compound, symmetry, theory, calculated band gap with SOC [eV], experiment
PdTe2 (palladium ditelluride), "Pnma, #62", HSE06, 0.00, "PdTe2 (P-3m1): band gap 0 eV (a metal, no gap)"
SnSc4, "Imma, #74", r²SCAN, 0.00, -
La6GeSb2Se3, "C2/m, #12", r2SCAN+rVV10, 0.00, -
ordered PtSb0.5As0.5, "P3m1, #156", r²SCAN, 0.00, -
PtCo3, "Cmmm, #65", r²SCAN, 0.00, -
IrRh5W2, "Amm2, #38", r²SCAN, 0.00, -
Sn2Ir2Ca2B, "C2/m, #12", r²SCAN, 0.00, -
HgKAs, "P6_3/mmc, #194", HSE06, 0.13, "band gap 0.14 eV (single crystal, thermal activation fit of resistivity)"
Yb2Na4SiP4, "Cc, #9", r²SCAN, 0.00, -
SnRu4Hf3, "Pmmm, #47", r²SCAN, 0.00, -
LaSbS, "P4/nmm, #129", HSE06, 0.00, -
Pt2NiTe6, "C2/m, #12", HSE06, 0.00, -